With DFT (LDA), we obtain for ordered Cd0.5Zn0.5Se (#115) (+2% biaxial strain in the (001) plane) a volume of 24.4 Å³/atom.
Calculations on CuIn2 intermetallic (#225) with HSE12s yield a density of states within about 0.2 eV of the Fermi level of 0.286 states/eV per atom and a mean Fermi velocity of 15.40 10⁵ m/s.
With SCAN, we obtain for In2B3P5 (#44) (on the lattice of Ga2B3P5) a density of states within about 0.2 eV of the Fermi level of 0.050 states/eV per atom.
Calculations on Zr2N2Se (#194) (+1% biaxial strain in the (0001) plane) with PET-OMAD-S+D3(BJ) (machine-learned potential) yield a volume of 14.8 Å³/atom.
Calculations on Ag2SiS3 (#9) (-3% uniaxial strain along [010]) with PBEsol+D3 yield a theoretical smallest direct gap of 1.284 eV.
Calculations on AlGa4N3O3 (Pmm2) with DFT-r2SCAN yield a mean electron mass of 0.27 m_e.
With DFT (LDA), we obtain for CaMgCu intermetallic (#107) a theoretical band gap of 0.00 eV.
Calculations on Ga5P4Sb (Imm2) with DFT-PBEsol yield a lowest optical phonon at the zone centre (negative if imaginary) of 52.51 cm⁻¹, a mean lattice thermal conductivity at 300 K of 25.92 W/(m K) and a mean lattice thermal conductivity at 300 K with a single isotope of each element of 26.96 W/(m K).
With DFT-PBEsol, we obtain for MgGeSe2 (#166) a theoretical band gap of 0.71 eV.
Calculations on SnGe (F-43m) (-2.25% biaxial strain in the (110) plane, other dimensions held) with DFT-HSE06 (remark: doubtful) yield a theoretical smallest direct gap of 0.288 eV.
With PET-OMat-S (machine-learned potential), we obtain for TiCu2Al (Fm-3m) (+1.5% uniaxial strain along [110]) (remark: without LO-TO splitting) a top optical phonon of 288 cm-1.
With DFT-HSE06, we obtain for ilmenite-type ZnSiO3 (R-3) (-0.75% uniaxial strain along [1-100]) a mean transverse strain of 0.223 %.
Calculations on SnHg2GeP4 (#82) with MS-B86bl yield a volume of 24.2 Å³/atom.
Calculations on TaNb2Mo3 (P2/m) with HSEsol yield a theoretical band gap of 0.00 eV.
Calculations on Nb6TaZn intermetallic (#139) with PET-OMat-S (machine-learned potential) yield an energy of formation of 0.06 eV/atom.
Calculations on Sr2LaAl9 intermetallic (#166) (on the lattice of Ca2LaAl9) with DFT-r2SCAN yield a mean distance to the nearest neighbour of 2.833 Å and a mean distance from the Sr site to its 16 nearest neighbours of 3.379 Å.
With HISS, we obtain for SnCdAg2Se3S (#6) a hole mass (harmonic mean over directions) of 0.318 m_e.
Calculations on SrPd2Sn2 (C2/m) with DFT-r2SCAN yield a volume of 23.9 Å³/atom.
With DFT (LDA), we obtain for BiSeBr (P21/m) (+3.38% shear strain between [010] and [100]) (remark: without LO-TO splitting) a top optical phonon of 185 cm-1. When BiSeBr (Pnma) is measured, the highest zone-centre phonon is 180 cm⁻¹ (film, Raman).
Calculations on Y2Ni2Al intermetallic (#71) (on the lattice of Er2Ni2Al) with DFT-PBEsol yield a density of states within about 0.2 eV of the Fermi level of 0.730 states/eV per atom.
Calculations on PdTe2 (palladium telluride) (#205) with DFT (LDA) yield a volume of 23.0 Å³/atom. Experiment gives PdTe2 (P-3m1) a volume of 23.90 Å³/atom (113 K, diffraction).
With DFT-HSE06, we obtain for La4N2S3 (#15) a theoretical smallest direct gap of 2.657 eV.
Calculations on Li5Ni intermetallic (#189) with MACE-MPA-0 (machine-learned potential) yield a shear modulus (Hill average) of 8.88 GPa, a Young's modulus (Hill average) of 23.99 GPa, an elastic constant C11 of 34.98 GPa, an elastic constant C12 of 24.38 GPa, an elastic constant C13 of 17.15 GPa and an elastic constant C33 of 53.96 GPa.
With DFT-HSE06, we obtain for ordered W0.75Mo0.25 (#71) a density of states within about 0.2 eV of the Fermi level of 0.347 states/eV per atom and a mean Fermi velocity of 8.605 10⁵ m/s.